First-principles data

crystal  space group  case  functional  remark  result  experimental value
hcp Rh  -  -  MS2  -  volume 13.7 Å³/atom  Rh (Fm-3m): volume 13.75 Å³/atom (diffraction)
YSc₃B₂N₆  Cm, no. 8  under biaxial strain of -1% in the (100) plane  PBEsol  -  calculated direct gap Eg,dir 2.235 eV  -
trigonal Cs₃Sb₂Cl₉  P321, no. 150  under biaxial strain of -2.25% in the (112̄0) plane  SevenNet-0+D3(BJ) (machine-learned potential)  -  volume 32.9 Å³/atom  unstrained Cs3Sb2Cl9 (P321): volume 33.68 Å³/atom (diffraction)
Li₈GeO₆  R3̄, no. 148  -  SevenNet-l3i5 (machine-learned potential)  -  shear modulus (VRH average) 57.03 GPa; modulus of elasticity (Hill average) 142.4 GPa; elastic stiffness coefficient c11 177.0 GPa; elastic stiffness coefficient c12 66.03 GPa; elastic stiffness coefficient c13 50.18 GPa; elastic stiffness coefficient c33 165.8 GPa  -
ScAlN2  C2/m  +1.5% shear strain between [010] and [100]  PBEsol  -  harmonic mean of the directional hole effective masses 0.413 mₑ; E_strained − E_unstrained 0.945 meV/atom; σ_shear 2.050 GPa  -
AsP  -  two-dimensional (2D) nanosheet, biaxially strained in plane by +0.75%  PBEsol  -  average nearest-neighbor distance ⟨dNN⟩ 2.299 Å; geometric thickness (center to center of the outermost atoms) 2.382 Å; minimum first-shell coordination distance d_min of P 2.205 Å; first-shell P bond distance (max.) 2.388 Å  -
Y2Ga2AlInN6  P1  P1 order with 57% unlike pairs  PBE  -  volume 14.1 Å³/atom  -
gamma-Ni₂SiO₄  -  -  PBEsol  -  formation energy per atom -1.58 eV/atom  formation enthalpy -1390 kJ/mol, or -2.058 eV/atom (powder, 298.15 K)
LaBaLiTeO₆  F4̄3m, no. 216  at 8 GPa  PBE  -  effective mass of electrons 0.89 mₑ  -
ordered CdIn₀.₅Ga₁.₅O₄  R3̄m, no. 166  -  PBEsol  -  elastic stiffness coefficient c33 301.6 GPa; elastic stiffness coefficient c44 46.70 GPa  -
GeSb₂SeTe₃  -  two-dimensional (2D) nanosheet  HSE06  doubtful  conduction band minimum below the vacuum level 4.03 eV  -
ordered Sc₀.₅In₀.₅N  R3̄m, no. 166  -  PBE0  -  calculated band gap 3.82 eV  -
InS  Fm3̄m, no. 225  using the InSe cell parameters  PET-MAD-S 1.6 (machine-learned potential)  -  shear modulus (VRH average) 16.70 GPa; modulus of elasticity (Hill average) 44.19 GPa; elastic stiffness coefficient c11 54.14 GPa; elastic stiffness coefficient c12 35.33 GPa; elastic stiffness coefficient c44 24.53 GPa  -
W2Se3Te  -  sheet, +1.5% uniaxial strain in its plane, at right angles to a shortest lattice vector  PBE  doubtful: the k-points may have missed a band edge, or a crossing of bands  effective mass of electrons 0.36 mₑ  -
Cs₂TeSe₂  Cmc2₁, no. 36  -0.8% uniaxial strain parallel to [010]  PET-OMAD-S (machine-learned potential)  -  E_strained − E_unstrained 0.210 meV/atom; σ_uniaxial (tensile > 0) -0.226 GPa  -
ordered KCd₀.₅Zn₀.₅As  P6̄m2, no. 187  -  r²SCAN  -  volume 28.3 Å³/atom  -
PbHf2SiO8  Pm  on the lattice of TiHf2SiO8  r²SCAN  -  calculated band gap 2.89 eV  -
VTaSe₅  Pm, no. 6  at 1 GPa  PBE  -  density 6.030 g/cm3; average nearest-neighbor distance ⟨dNN⟩ 2.438 Å; minimum first-shell coordination distance d_min of V 2.370 Å; first-shell V bond distance (max.) 2.915 Å; relative volume change -8.441 %  -
Ni₃IrSi₈  P4/mmm, no. 123  -  MACE-MPA-0 (machine-learned potential)  -  shear modulus (VRH average) 45.88 GPa; modulus of elasticity (Hill average) 126.2 GPa; elastic stiffness coefficient c11 226.5 GPa; elastic stiffness coefficient c12 128.3 GPa; elastic stiffness coefficient c13 147.1 GPa; elastic stiffness coefficient c33 226.3 GPa  -
PbBr₂  -  two-dimensional (2D) nanosheet, biaxially strained in plane by +4.8%  PBEsol  -  E_strained − E_unstrained 13.94 meV/atom; average in-plane stress (tensile positive) 0.818 N/m  -
MoTe₂  -  two-dimensional (2D) nanosheet  PBEsol  -  conduction band minimum below the vacuum level 3.73 eV  -
AuScSbCl  R3m  at 1.5 GPa  vdW-DF  -  volume 26.2 Å³/atom  -
InAu₄Sb  C2, no. 5  -  PBEsol  -  calculated band gap 0.00 eV  -
Y₂O₂Se  I4/mmm, no. 139  -  PBEsol  -  B0 90 GPa  -